Simulation summary

Rb2CuF5 [P4/mmm], neutral fluorine vacancy (V_F) (5-fold site), 32 atoms per supercell, pure elements as reference
functional: SevenNet-l3i5 (machine-learned potential)
formation energy: 1.56 eV

AgZn2GaSe4 [Pm], S substituting for Se (next to 1 Ga and 3 Zn), 1 in 16
functional: HISS
calculated maximum gap around the Fermi energy: 0.938 eV
calculated gap between the highest occupied and lowest unoccupied levels: 0.938 eV

Sr3CaAl8 [P3m1], neutral N interstitial, 36-atom cell
functional: DFT (r2SCAN)
electronic density of states near the Fermi level (within about 0.4 eV): 0.432 states/eV per atom

Ga5AlP5Sb [Pmm2]
functional: DD-RSH-CAM
calculated maximum gap around the Fermi energy: 1.428 eV
calculated gap between the highest occupied and lowest unoccupied levels: 1.428 eV

Ba3Sr3AgZn2 [P31m], neutral Sr-on-Ba antisite, 27-atom cell, from the pure elements
functional: hybrid DFT (HSE06)
remark: doubtful: it includes the strain energy of another functional's geometry
formation energy: -0.10 eV

fluorite PuO2, nitrogen atom occupying an oxygen lattice site (N_O), 1/16 substitution
functional: hybrid DFT (HSE06)
remark: doubtful
spin polarization ratio near the Fermi energy: 100 %

MoSi2 [Pnma], (001) surface, 12.5 Å film
functional: PET-OMAD-S (machine-learned potential)
surface energy γ: 2.71 J/m²

Mg2CuAl(110) surface [P4mm], 6.4 Å thick film
functional: DFT (r2SCAN)
remark: doubtful
electronic density of states near the Fermi level (within about 0.2 eV): 0.400 states/eV per atom

Ge5Si7 [P2], neutral germanium vacancy (V_Ge) (site 3 of 3), supercell of 48 atoms, under germanium-rich conditions
functional: DFT (r2SCAN)
formation energy: 3.84 eV

Cs2UO4(100) surface [I4/mmm], 8.7 Å thick film
functional: MACE-MPA-0 (machine-learned potential)
surface energy γ: 0.51 J/m²

NaCrSe2 [R3m], sulfur atom occupying a selenium lattice site (S_Se) (site 2 of 2), 1/14 substitution
functional: DFT (r2SCAN)
substitution energy: -0.28 eV

Sn2InSbTe5 [Cmc21], sheet, layer number N = 1
functional: hybrid DFT (HSE06)
calculated minimum direct band gap: 1.354 eV

NbSn2(101) surface [I4/mcm], 8.6 Å thick film
functional: DFT (r2SCAN)
average nearest-neighbour interatomic distance: 2.784 angstrom
vertical distance between the film's topmost and bottommost nuclei: 7.164 angstrom
minimum interatomic distance: 2.686 angstrom

Y2LuScO6(010) surface [P21/c], 10.9 Å thick film
functional: hybrid DFT (HSE06)
calculated minimum direct band gap: 4.838 eV

Pb5CdSe3Te3 [P3m1], sulfur atom occupying a tellurium lattice site (S_Te) (site 3 of 3), 1/12 substitution
functional: hybrid DFT (HSE06)
calculated maximum gap around the Fermi energy: 0.903 eV
calculated gap between the highest occupied and lowest unoccupied levels: 0.903 eV

CaNbO3 [R3c], silver atom occupying a calcium lattice site (Ag_Ca), 1/6 substitution
functional: DFT (r2SCAN)
electronic density of states near the Fermi level (within about 0.4 eV): 0.295 states/eV per atom

Ag2CdSiS4 [Pmn21], bismuth atom occupying a sulfur lattice site (Bi_S) (site 1 of 3), 1/16 substitution
functional: DFT (r2SCAN)
substitution energy: 2.59 eV

Y2CrMnO6(010) surface [P21/c], 8.5 Å thick film
functional: HSEsol
remark: not the ground state
electron affinity χ: 3.28 eV

WIr [P4/mmm]
functional: DFT (r2SCAN)
volume: 14.9 Å³/atom
experiment: WIr (Pmma): volume 14.78 Å³/atom (diffraction)

KAsF6(001) surface [C2/m], 4.2 Å thick film
functional: DFT-PBEsol
electron affinity χ: 3.55 eV

Os3O6Br5Cl [Fmm2]
functional: r2SCAN+D3(BJ)
⟨dNN⟩ for Br: 2.497 angstrom

Zr2NbVN4 [P1]
functional: hybrid DFT (HSE06)
volume: 10.9 Å³/atom

Bi2Pd(110) surface [Fm-3m], 14.3 Å thick film
functional: hybrid DFT (HSE06)
remark: doubtful: it includes the strain energy of another functional's geometry
surface energy γ: 0.57 J/m²

Co4ZnGa3 [P4/mmm], neutral Co vacancy (next to 8 Ga), 32-atom cell, from the pure elements
functional: DFT (r2SCAN)
remark: doubtful
formation energy: -0.11 eV

Mg5GaSn [P4/mmm], neutral gallium on the tin site (Ga_Sn), 28 atoms per supercell, pure elements as reference
functional: hybrid DFT (HSE06)
remark: doubtful: it includes the strain energy of another functional's geometry
formation energy: 0.22 eV

SrAu4Sb [F-43m], neutral Sb vacancy, 24-atom cell, from the pure elements
functional: SevenNet-0 (machine-learned potential)
formation energy: 0.12 eV

ScNbO4 [C2/m]
functional: MS-B86bl
conduction-band effective mass: 1.04 m0

LaSn [Cmcm], (001) surface, 13.2 Å film
functional: r2SCAN+SOC
E_vac − EF: 3.07 eV

Ti3VAl2N2 [P3m1]
functional: DFT-PBEsol
elastic modulus C33: 321.4 GPa
elastic modulus C44: 139.7 GPa
Poisson's ratio (Hill): 0.198
vL (polycrystal): 8.627 km s⁻¹
polycrystalline transverse sound velocity: 5.292 km s⁻¹
Debye temperature (elastic): 749.6 K

La3Ni4Si2(110) surface [C2/m], 14.9 Å thick film
functional: hybrid DFT (HSE06)
calculated electronic band gap: 0.00 eV

BaPt2Sb2(110) surface [C2/m], 4.8 Å thick film
functional: HSE03
remark: doubtful: it includes the strain energy of another functional's geometry
surface energy γ: 0.53 J/m²

Y2AgZn4Al3 [P-4m2], neutral Zn vacancy (site 2 of 3), 30-atom cell, from the pure elements
functional: DFT-PBEsol
remark: doubtful
formation energy: 0.87 eV